{"formula": "Ga3Al2PAs4", "sg": "Cm", "xc": "TM", "theoretical energy band gap [eV]": 1.4}
{"formula": "YbMgGe", "sg": "Pnma", "case": "(100) surface, 7.2 Å film", "xc": "DFT (PBEsol)", "E_surf [J m⁻²]": 1.1}
{"formula": "Ti4Fe (100)", "sg": "I4/m, no. 87", "case": "t_film = 7.1 Å", "xc": "DFT-LDA", "remark": "doubtful: it includes the strain energy of another functional's geometry", "E_surf [J m⁻²]": 2.5}
{"formula": "Pt4SSe4Te3", "sg": "Pm, no. 6", "case": "2D sheet, number of layers: 1", "xc": "r2SCAN+D3(BJ)", "formation energy from the elements [eV atom⁻¹]": -0.3}
{"formula": "Sc3Ga2Al3N8", "sg": "P3m1", "case": "Fe substituting for Ga (site 2 of 2), 1 in 6", "xc": "DFT-LDA", "total spin magnetic moment of the cell [μ_B]": 5, "largest local spin magnetic moment μ_spin [μ_B]": 3.919}
{"formula": "CaS2C2O6F6", "sg": "R-3, no. 148", "case": "2D sheet, number of layers: 1", "xc": "HSE06+D3", "average distance from each atom to its closest neighbor [Å]": 1.440, "out-of-plane distance between the outermost atoms [Å]": 8.059, "lattice parameter a [Å]": 5.388}
{"formula": "BaHfWN4 (100)", "sg": "P2_1/m, no. 11", "case": "t_film = 10.8 Å", "xc": "hybrid DFT (HSE06)", "E_surf [J m⁻²]": 1.0}
{"formula": "Hf3S4SeTe", "sg": "Cm, no. 8", "case": "2D sheet, number of layers: 1", "xc": "r2SCAN+D3(BJ)-ATM", "ionization potential [eV]": 5.4}
{"formula": "Pt3Ni", "sg": "Pmmm, no. 47", "case": "substitutional Cu impurity at the Ni site, 1-in-8 replacement", "xc": "BEEF-vdW", "density of states within about 0.4 eV of the Fermi energy [states/eV per atom]": 1.453, "spin polarisation of the electronic states near the Fermi level [%]": -20.74, "total spin magnetic moment of the cell [μ_B]": 10.29, "largest local spin magnetic moment μ_spin [μ_B]": 0.690}
{"formula": "Ba2LaAu", "sg": "P4mm, no. 99", "case": "substitutional Cd impurity at the Au site, 1-in-8 replacement", "xc": "vdW-DF3-opt1", "density of states within about 0.4 eV of the Fermi energy [states/eV per atom]": 1.323}
{"formula": "LiBaBi", "sg": "P63/mmc", "case": "S substituting for Bi, 1 in 8", "xc": "PET-OMAD-S (machine-learned potential)", "ΔE_sub [eV]": -1.2}
{"formula": "3R-GaSe", "experiment": "band gap 2.0 eV", "xc": "r2SCANh", "theoretical largest gap near E_F [eV]": 1.978, "theoretical electronic gap between occupied and empty levels [eV]": 1.978}
{"formula": "Mg14InGa", "sg": "P4/mmm", "case": "Li substituting for Ga, 1 in 4", "xc": "PET-OMAD-S (machine-learned potential)", "ΔE_sub [eV]": 0.2}
{"formula": "NaSmSe2 (11-20)", "sg": "R-3m, no. 166", "case": "t_film = 6.3 Å", "xc": "DFT (PBEsol)", "average distance from each atom to its closest neighbor [Å]": 2.848, "film thickness measured between the outermost atomic centers [Å]": 4.221, "min. internuclear distance [Å]": 2.819}
{"formula": "BaSrNCl (11-20)", "sg": "R3m, no. 160", "case": "t_film = 15.7 Å", "xc": "hybrid DFT (HSE06)", "ionization potential [eV]": 2.9}
{"formula": "MgBeSn2As4", "sg": "I-4, no. 82", "xc": "hybrid DFT (HSE06)", "volume [Å3/atom]": 25}
{"formula": "NbWSi2C4", "sg": "P3m1, no. 156", "xc": "vdW-DF2", "density of states within about 0.2 eV of the Fermi energy [states/eV per atom]": 0.369}
{"formula": "Cr4SnSe8", "sg": "R-3m, no. 166", "xc": "PBEsol+DMFT", "maximum long-time d-shell magnetic moment in the paramagnetic phase [μ_B]": 3.163, "largest instantaneous d-shell magnetic moment [μ_B]": 3.409}
{"formula": "TiSi4C5", "sg": "Imm2", "case": "Ge substituting for C (next to 4 Si), 1 in 25", "xc": "hybrid DFT (HSE06)", "remark": "doubtful: the cell isn't fully relaxed", "ΔE_sub [eV]": 3.4}
{"formula": "Ga2Al2BAs5", "sg": "R3m", "case": "(11-20) surface, 5.8 Å film", "xc": "hybrid DFT (HSE06)", "theoretical minimum vertical band gap [eV]": 0.548}
{"formula": "C15 NbCr2", "sg": "Fd-3m", "xc": "HSE12s", "density of states within about 0.4 eV of the Fermi energy [states/eV per atom]": 0.661}
{"formula": "ZrMnPt2 (100)", "sg": "I4/mmm, no. 139", "case": "t_film = 6.0 Å", "xc": "DFT (PBEsol)", "theoretical energy band gap [eV]": 0.0}
{"formula": "Nb2WCrC2", "sg": "P4mm, no. 99", "case": "neutral Nb-on-W antisite, calculated in a cell of 24 atoms", "xc": "rVV10", "density of states within about 0.4 eV of the Fermi energy [states/eV per atom]": 0.504}
{"formula": "Pd2AuSn4 (0001)", "sg": "R-3m, no. 166", "case": "t_film = 9.2 Å", "xc": "hybrid DFT (HSE06)", "density of states within about 0.2 eV of the Fermi energy [states/eV per atom]": 0.520}